Calculated properties

Crystal; Space group; Case; Method; Formation energy from the elements [eV atom⁻¹]; experiment
NaBiGa2O6; R3; -; r2SCAN meta-GGA; -1.60; -
Ba3Rh5Ir; P-3m1; -; r2SCAN meta-GGA; -0.15; -
InVF3; R-3; -; r²SCAN+U; -2.52; -
BaTeO3; P21/m; -; HSE06 hybrid DFT; -1.95; -
NaLa3CdO6; R-3c; -; r²SCANh; -2.93; -
PdCrO2; R-3m; -; r²SCAN+U; -1.67; -
BOF; I4_1; -; r²SCAN0; -2.75; B3O3F3 (phase not stated): formation enthalpy -2454 kJ/mol (298.15 K, solution calorimetry)
V11FeB8; P2/m; -; r2SCAN meta-GGA; -0.77; -
YScNiSi2; C2/m; -; r2SCAN meta-GGA; -0.86; -
Mg(OH)2; Cm; -; r²SCAN+rVV10; -1.86; Mg(OH)2 (P-3m1): formation enthalpy -924.8 kJ/mol (298.15 K, assessed experimental reference value)
KBaNb2Se6; Cm; -; DFT-LDA; -1.16; -
NbS2; P63/mmc; no spin; DFT (PBE); -1.06; NbS2 (phase not stated): formation enthalpy -356 kJ/mol, or -1.23 eV/atom (298.15 K)
Na2SnSe3; Cc; -; r²SCAN+rVV10; -0.90; -
TlBa2RuO6; C2/m; -; r2SCAN meta-GGA; -1.92; -
TlCl3; Fdd2; -; r2SCAN meta-GGA; -0.81; TlCl3 (C2/m): formation enthalpy -315.1 kJ/mol (298.15 K)
Eu2SeS; R-3m; -; DFT (PBE); -2.12; -
Cs2PdCl4; P4/mmm; -; r2SCAN meta-GGA; -1.65; -
Mg2Ru3PdSn2; P-4m2; -; r2SCAN meta-GGA; -0.29; -
La6AsTe2; P-62m; -; DFT (PBE); -0.99; -
LuCuP2Se6; P-31c; -; r²SCAN+rVV10; -0.61; -
cubic CsSnBr3; Pm-3m; -; DFT (PBE); -1.24; -
Rb3NaHf2S6; C2/m; -; r2SCAN meta-GGA; -1.71; -
MgZnFe4O8; R3m; -; r2SCAN meta-GGA; -1.85; -
CdNi3Mn6F20; P2; -; r²SCAN+U; -2.68; -